{"compound": "Hf2TiNb3C2", "space_group": "No. 156", "method": "DFT (PBEsol)", "D(E) averaged from about 0.2 eV below to about 0.2 eV above EF [states/eV per atom]": 0.997}
{"compound": "SrOs2O6", "space_group": "P63/mcm", "method": "MACE-MPA-0 (machine-learned potential)", "stiffness matrix element C44 [GPa]": 19.42, "Poisson's ratio νH in the Hill approximation": 0.342, "polycrystalline longitudinal sound velocity [km s⁻¹]": 4.185, "transverse sound velocity vt of the polycrystalline aggregate [km s⁻¹]": 2.050, "Debye temperature from elastic constants [K]": 278.8}
{"compound": "TaCo3", "space_group": "P63/mmc", "method": "DFT-LDA", "remark": "doubtful: it includes the strain energy of another functional's geometry", "heat of formation [eV atom⁻¹]": -0.29}
{"compound": "Zn3SSe2", "space_group": "P3m1", "method": "r2SCAN meta-GGA", "reciprocal of the direction-averaged inverse hole effective mass [mₑ]": 0.365}
{"compound": "NiPdZn10", "space_group": "No. 44", "system": "ε_[010] = +0.75%, uniaxial", "method": "r2SCAN meta-GGA", "longest Zn–neighbour distance in the first coordination sphere [Å]": 2.794, "mean strain normal to the load axis [%]": -0.267}
{"compound": "La3Mn2N3P2", "space_group": "No. 139", "method": "DFT (PBEsol)", "stiffness matrix element C13 [GPa]": 103.1, "stiffness matrix element C33 [GPa]": 291.5, "stiffness matrix element C44 [GPa]": 78.38, "largest single-site spin moment (m_max) [Bohr magnetons]": 1.402, "Poisson's ratio νH in the Hill approximation": 0.285, "polycrystalline longitudinal sound velocity [km s⁻¹]": 6.277}
{"compound": "Co3PdNi2", "space_group": "No. 10", "method": "EAM (force field)", "polycrystalline shear modulus in the Voigt-Reuss-Hill approximation [GPa]": 60.13, "polycrystalline Young's modulus (Hill) [GPa]": 161.5, "Poisson's ratio νH in the Hill approximation": 0.343, "polycrystalline longitudinal sound velocity [km s⁻¹]": 5.178, "transverse sound velocity vt of the polycrystalline aggregate [km s⁻¹]": 2.531, "Debye temperature from elastic constants [K]": 371.7}
{"compound": "BaLiBi", "space_group": "No. 194", "system": "applied [0001]–[1-100] shear of +5.4%", "method": "DFT (PBEsol)", "calculated lowest direct bandgap [eV]": 0.514}
{"compound": "Sr2In6Pb", "space_group": "No. 164", "method": "MACE-MPA-0 (machine-learned potential)", "stiffness matrix element C44 [GPa]": 4.44, "Poisson's ratio νH in the Hill approximation": 0.441, "polycrystalline longitudinal sound velocity [km s⁻¹]": 2.304, "transverse sound velocity vt of the polycrystalline aggregate [km s⁻¹]": 0.749, "Debye temperature from elastic constants [K]": 80.98}
{"compound": "Sc4PbTe3", "space_group": "No. 221", "method": "HSE06 hybrid DFT", "calculated band-gap energy [eV]": 0.00}
{"compound": "NaLiB2C2", "space_group": "P-6m2", "system": "+1% uniaxial strain along [0001]", "method": "PBEsol+D3", "calculated band-gap energy [eV]": 0.84}
{"compound": "PbSi4C3Ge2", "space_group": "No. 44", "method": "r2SCAN+rVV10", "heat of formation [eV atom⁻¹]": 0.25}
{"compound": "FeNO4", "space_group": "C2", "method": "PBEsol+SOC", "largest single-site spin moment (m_max) [Bohr magnetons]": 3.838, "largest single-atom μ_orb (magnitude) [Bohr magnetons]": 0.022}
{"compound": "MgZrPdZn", "space_group": "No. 216", "method": "PET-OMat-S (machine-learned potential)", "atomic volume [Å3/atom]": 17.6}
{"compound": "NiAl2S4", "space_group": "No. 12", "method": "r2SCAN meta-GGA", "remark": "not the ground state; doubtful", "calculated band-gap energy [eV]": 0.00}
{"compound": "Hg7Al", "space_group": "No. 225", "method": "PET-OMat-S (machine-learned potential)", "lowest zone-center optical phonon frequency (negative if imaginary) [cm-1]": -39.92}
{"compound": "Ta3Pd2", "space_group": "No. 139", "system": "under biaxial strain of +3% in the (100) plane", "method": "v2-sregTM", "D(E) averaged from about 0.2 eV below to about 0.2 eV above EF [states/eV per atom]": 0.717}
{"compound": "POBr3", "space_group": "No. 31", "experiment": "POBr3 (Pnma): volume = 29.13 Å³/atom (diffraction)", "method": "r2SCAN+D3(BJ)", "atomic volume [Å3/atom]": 32.1}
{"compound": "epsilon-Ni3N", "system": "+3% biaxial (10-10) strain at constant perpendicular cell length", "method": "vdW-DF2", "D(E) averaged from about 0.2 eV below to about 0.2 eV above EF [states/eV per atom]": 0.656}
{"compound": "HfGeO4", "space_group": "I41/a", "system": "+2.25% shear strain between [110] and [001]", "method": "HSE06 hybrid DFT", "remark": "doubtful: two programs disagree under PBEsol", "mean distance to the closest neighbouring atom [Å]": 1.824, "shortest bond length from O to its first coordination sphere [Å]": 1.766}
{"compound": "K2AgAuS2", "space_group": "No. 12", "method": "DFT (PBEsol)", "lowest zone-center optical phonon frequency (negative if imaginary) [cm-1]": 56.00}
{"compound": "Nb3VRh4", "space_group": "No. 139", "method": "r2SCAN meta-GGA", "D(E) averaged from about 0.2 eV below to about 0.2 eV above EF [states/eV per atom]": 0.878}
{"compound": "MnAlCl6", "space_group": "No. 12", "method": "rev-vdW-DF2", "atomic volume [Å3/atom]": 22.3}
{"compound": "LuOF", "space_group": "No. 166", "system": "lattice parameters set to DyOF values", "method": "HSE06 hybrid DFT", "calculated band-gap energy [eV]": 6.46}